Simulation summary

With LAK, we obtain for strontium plumbate [Pm3̄m] a K0 of 121 GPa. With GFN1-xTB (tight binding), we obtain for rock salt silicon carbide (+3% biaxial strain parallel to (001)) (remark: without LO-TO splitting) a highest optical phonon frequency at Γ of 437 cm⁻¹. Experiment gives unstrained SiC (3-layer polytype, F-43m) a highest zone-centre phonon of 795 cm⁻¹ (Raman). With HSE06@PBE, we obtain for SSe₃W₂ [P3̄m1] a theoretical E_gap of 1.01 eV. With DFT (PBE), we obtain for InN₃Sc₂ [P3̄m1] (-0.8% biaxial strain parallel to (0001)) an a-axis lattice constant of 3.221 angstrom, a unit cell dimension c of 7.879 angstrom, a mass density of 5.790 g/cm^3, a mean nearest-neighbor separation of 2.258 angstrom, a min. Sc–1NN distance of 2.239 angstrom and a longest Sc bond length in the first coordination shell of 2.270 angstrom. Calculations on AlAs₂Ga₂P [P3m1] with DFT (PBE) yield an a-axis lattice constant of 4.005 angstrom, a unit cell dimension c of 9.800 angstrom, a mass density of 4.237 g/cm^3, a mean nearest-neighbor separation of 2.432 angstrom, a min. Ga–1NN distance of 2.433 angstrom and a longest Ga bond length in the first coordination shell of 2.484 angstrom. Calculations on titanium dioxide [Fd3̄m] (-1.5% biaxial strain parallel to (110)) with DFT (PBE) (remark: doubtful) yield a hole effective mass (harmonic mean over directions) of 1.242 m_e. As measured, unstrained TiO2 (anatase, I41/amd) has a hole mass of 0.8 m_e. With revTPSS, we obtain for MoN₂V [P6̄m2] (in the unit cell of NbMoN₂) a mean density of states in a window of roughly ±0.2 eV centred on EF of 0.703 states/eV per atom. Calculations on Ge₅Si₄Sn [I4̄] with DFT (PBEsol) yield an average volume per atom of 22.6 Å³ per atom. With r2SCAN meta-GGA, we obtain for N₂NbTi [P4/mmm] (in the unit cell of HfTiN₂) a mean density of states in a window of roughly ±0.2 eV centred on EF of 0.468 states/eV per atom, an average band velocity magnitude at EF of 7.889 10⁵ m/s, a Hill-averaged shear modulus GH of 148.6 GPa, a Young's modulus (Voigt–Reuss–Hill average) of 372.0 GPa, an elastic tensor component C11 of 438.5 GPa and an elastic tensor component C12 of 194.9 GPa. Calculations on a sheet of CoCl2 (+2% uniaxial strain in its plane, at right angles to a shortest lattice vector, other dimensions held) with DFT (PBE) (remark: without LO-TO splitting) yield a highest optical phonon frequency at Γ of 239 cm⁻¹. With DFT (PBE), we obtain for Si₄TiW [Amm2] a mean density of states in a window of roughly ±0.2 eV centred on EF of 0.566 states/eV per atom. Calculations on MoN₅Ti₃Zr [R3m] (-0.8% biaxial strain parallel to (0001)) with RPBE yield a mean density of states in a window of roughly ±0.2 eV centred on EF of 0.370 states/eV per atom. Calculations on VWO5 [Pmn21] with BLYP yield a mean density of states in a window of roughly ±0.4 eV centred on EF of 0.175 states/eV per atom, a spin polarisation in the vicinity of the Fermi level of 53.20 % and a maximum spin magnetic moment on a single atom of 0.548 Bohr magnetons. With PBEsol+U, we obtain for Bi₂FeO₆Sc [R3] (+1% biaxial strain parallel to (0001)) an average volume per atom of 13.1 Å³ per atom. With DFT (PBE), we obtain for Ni₈Si₃Tb [C2/c] an a-axis lattice constant of 6.302 angstrom, a unit cell dimension b of 13.64 angstrom, a unit cell dimension c of 7.476 angstrom and a conventional unit-cell parameter β of 113.6 degrees. When it is measured, a = 6.32, b = 13.699, c = 7.492 Å (Guinier powder X-ray diffraction, on the paper's own axes). With SevenNet-0 (machine-learned potential), we obtain for CCdSSi [P3m1] (under uniaxial strain of -1% in the [0001] direction) an average volume per atom of 15.9 Å³ per atom. Calculations on Zr4Ti2NbMoSi8 [Cm] (-1.6% uniaxial strain along [010]) with PET-OMat-S (machine-learned potential) yield an average volume per atom of 16.2 Å³ per atom. Calculations on BiPSe4 [Cmcm] with DFT (PBEsol) (remark: without LO-TO splitting) yield a highest optical phonon frequency at Γ of 424 cm⁻¹. Calculations on Rb2AgI3 [P-3m1] with DFT (PBEsol) yield an average volume per atom of 39.2 Å³ per atom. Experimentally, Rb2AgI3 (Pnma) has a volume of 41.90 Å³/atom (diffraction). With PW91, we obtain for Al₂TaTi [P4/mmm] a mean density of states in a window of roughly ±0.2 eV centred on EF of 0.645 states/eV per atom. With rev-vdW-DF2, we obtain for NbMoSe3Te [P3m1] (+1% biaxial strain in the (0001) plane) a mean density of states in a window of roughly ±0.2 eV centred on EF of 0.602 states/eV per atom, an elastic strain energy of 2.071 meV atom⁻¹ and an avg. in-plane stress (+ = tension) of 1.706 GPa. Calculations on La2CoIn5Ga5 [I-4m2] (-1% biaxial strain in the (100) plane) with DFT (PBEsol) yield a mean density of states in a window of roughly ±0.4 eV centred on EF of 0.383 states/eV per atom. Calculations on zinc blende indium phosphide [F4̄3m] (+2% biaxial strain parallel to (001)) with HSE06@PBE yield a theoretical E_gap of 0.83 eV. When unstrained InP (F-43m) is measured, the band gap is 1.41 eV (direct). Calculations on MoNi₂W [Pmm2] (-0.8% biaxial strain parallel to (100)) with DFT (PBEsol) yield an a-axis lattice constant of 2.636 angstrom, a unit cell dimension b of 4.210 angstrom, a unit cell dimension c of 4.578 angstrom, a mass density of 12.98 g/cm^3, a mean nearest-neighbor separation of 2.566 angstrom and a min. W–1NN distance of 2.578 angstrom.